DFT-r2SCAN predicts that Bi1 K1 O6 Ti2 (Fm-3m) (at the lattice parameters of KBiHf2O6) has an electron band mass of 0.32 m0. PET-OMat-S (machine-learned potential) gives Al3SbAs2 (I-4m2) a lowest Γ-point phonon frequency excluding acoustic modes (imaginary reported as negative) of 69.70 cm⁻¹. DFT-PBE gives K1 Li1 Nb1 O6 Ta1 (R3) an electron band mass of 2.36 m0. DFT-PBE gives PbSnTe2 (R-3m) a volume per atom of 34.0 Å^3/atom. PET-OMat-S (machine-learned potential) gives Cr2 Gd1 K1 O6 (P4/mmm) a B_0 of 155 GPa. In the lab, YTaO4 (P2/c) shows a volume of 12.21 Å³/atom (diffraction). SevenNet-l3i5 (machine-learned potential) predicts that M-YTaO4 (C2/c) has a volume per atom of 12.6 Å^3/atom. LAK predicts that Al3 B2 N6 Sc1 (P3m1) (remark: doubtful: the result may have an error that comes from the set-up or the analysis) has an electron band mass of 1.74 m0. DFT-PBEsol predicts that N4 Ta1 Ti2 W1 (P3m1) has a volume per atom of 10.0 Å^3/atom. DFT-PBE predicts that O6 Pb1 Sr1 Zr2 (P4/mmm) (pressure: 9 GPa) has a volume per atom of 13.9 Å^3/atom. DFT-HSE06 gives ordered Si0.5Ge2.5N4 (Pm) (+2.25% shear, axes [010] and [001]) a calculated band-gap energy of 3.66 eV. DFT-PBE predicts that Bi1 Mn1 Te3 (C2/m) (remark: doubtful) has a DOS within ~0.2 eV of E_F of 0.231 states/eV per atom. DFT-PBE gives Ag1 S2 Zr1 (R3m) a mass density of 5.563 g/cm3, a mean nearest-neighbour (NN) spacing of 2.643 Å, a lattice parameter a of 3.628 Å, a c lattice constant of 20.67 Å and a mean bond length between the Ag site and its 6 nearest neighbours of 2.821 Å. PBE+D3 predicts that O2 Sn1 Zn1 (P4mm) (remark: doubtful: the cell is unstable against strain in DFT) has a Hill shear modulus of 11.26 GPa, a VRH Young's modulus of 31.20 GPa, an elastic constant C11 of 99.14 GPa, an elastic constant C12 of 91.54 GPa, an elastic constant C13 of 23.95 GPa and an elastic constant C33 of 35.30 GPa. DFT-PBEsol predicts that Ag1 Cs1 H2 (R-3m) has a volume per atom of 16.4 Å^3/atom. DFT-PBEsol predicts that Al2 La1 O6 Y1 (R32) ((0001) in-plane biaxial strain of -2.4%) has an out-of-plane strain ε_⊥ for the (0001) orientation of 1.279 %. PBE0@PBE predicts that BaSrZr2O6 (P4/mmm) has a calculated lowest direct bandgap of 6.126 eV. revPBE predicts that InScAl2N4 (P3m1) has an electron band mass of 0.29 m0. WC gives ordered PbSn0.5Ge0.5 (P-4m2) an enthalpy of formation of 0.23 eV/atom. PBE+U predicts that Cr1 O10 Sr5 V2 (Cm) has a highest spin magnetic moment among all atomic sites of 2.900 Bohr magnetons. MACE-MPA-0 (machine-learned potential) gives B4 Sc1 V1 (Pmmm) an enthalpy of formation of -0.79 eV/atom. DFT-PBE gives shandite-type Ni3Sn2S2 (R-3m) (pressure: 20 GPa) a DOS within ~0.2 eV of E_F of 0.436 states/eV per atom. PBE+U gives La1 O8 Sb1 V2 (I-4m2) a magnetic moment per atom of 0.00 Bohr magnetons per atom. PBE0@PBE predicts that Ge3Si3N8 (Imm2) (+2.25% uniaxial strain along [100], other dimensions held) has a calculated band-gap energy of 3.77 eV. PET-OMAD-S (machine-learned potential) gives H6 Li1 Na1 Si1 (F-43m) (uniaxial ε_[111] = +1%, ε_⊥ = 0) (remark: without LO-TO splitting) a highest-frequency Γ mode without LO–TO splitting of 1855 cm⁻¹. SevenNet-l3i5 (machine-learned potential) gives Lu1 Ta1 Y1 Zr1 (Pmm2) (remark: without LO-TO splitting) a highest-frequency Γ mode without LO–TO splitting of 141 cm⁻¹. EAM (force field) predicts that Ag1 Co1 (R-3m) ([0001] axis strained uniaxially by +2.25%) has a volume per atom of 14.4 Å^3/atom. PET-OMat-S (machine-learned potential) gives Cr1 Mo4 N6 Ta1 (P3m1) a Hill shear modulus of 191.9 GPa, a VRH Young's modulus of 479.0 GPa, an elastic constant C11 of 471.6 GPa, an elastic constant C12 of 174.7 GPa, an elastic constant C13 of 232.3 GPa and an elastic constant C33 of 700.0 GPa. PET-OMat-S (machine-learned potential) gives Fe3Ni2 (Fmmm) an enthalpy of formation of 0.00 eV/atom. PBE+D3(BJ) gives Cl6 Lu1 Y1 (C2) ([100] axis strained uniaxially by +0.5%) a volume per atom of 29.5 Å^3/atom. DFT-PBEsol predicts that Ga3Al2BN6 (Cm) (at 4 GPa) has a distance from B to its farthest first-shell neighbor of 1.766 Å and a relative volume change of -1.828 %. optB88-vdW predicts that double perovskite NaLa2TaO6 has a calculated band-gap energy of 4.01 eV. Experiment gives unstrained H1 Si1 (P-3m1) a volume of 17.15 Å³/atom (diffraction). DFT (LDA) gives H1 Si1 (P-3m1) ((0001) in-plane biaxial strain of -3%) a volume per atom of 14.4 Å^3/atom.